First-principles data

With DFT-r2SCAN, we obtain for Au1 Pt1 V6 [Pm-3] a K_0 of 183 GPa.
With r²SCAN+rVV10, we obtain for As1 Pa1 Te1 [P4/nmm] a K_0 of 80 GPa.
Calculations on Be2 Tc1 [P63/mmc] with DFT-r2SCAN yield a K_0 of 224 GPa.
Calculations on hexagonal Gd2O3 [P-3m1] with DFT-r2SCAN yield a K_0 of 145 GPa. In the lab, Gd2O3 (cubic C-type, Ia-3) shows a bulk modulus of 134 GPa (pressure derivative fixed at 4).
Calculations on Cr3AlB2 [Pmmn] with DFT-r2SCAN yield a K_0 of 184 GPa.
With DFT-r2SCAN, we obtain for F6 Rb2 Zr1 [Fm-3m] a K_0 of 16 GPa.
With r²SCAN+rVV10, we obtain for Li1 O4 Sb1 Zn1 [Imma] a K_0 of 133 GPa.
Calculations on LiCaSb [Pnma] with DFT-r2SCAN yield a K_0 of 38 GPa.
With r²SCAN+rVV10, we obtain for Bi2 La1 Li3 [P-3m1] a K_0 of 40 GPa.
Calculations on O2 Zr1 [Pbcn] with DFT-PBE yield a K_0 of 157 GPa. When O2 Zr1 (P21/c) is measured, the bulk modulus is 187 GPa (single crystal, average of single-crystal elastic constants from Brillouin scattering).
Calculations on Cs1 Na1 S1 [P4/nmm] with DFT-r2SCAN yield a K_0 of 23 GPa.
With DFT-r2SCAN, we obtain for TaVMo2B4 [Amm2] a K_0 of 308 GPa.